Computed values

barium pernitride (No. 15) | r2SCAN+rVV10 | volume: 18 Å³ per atom [measured: volume = 18.39 Å³/atom (295 K, diffraction)]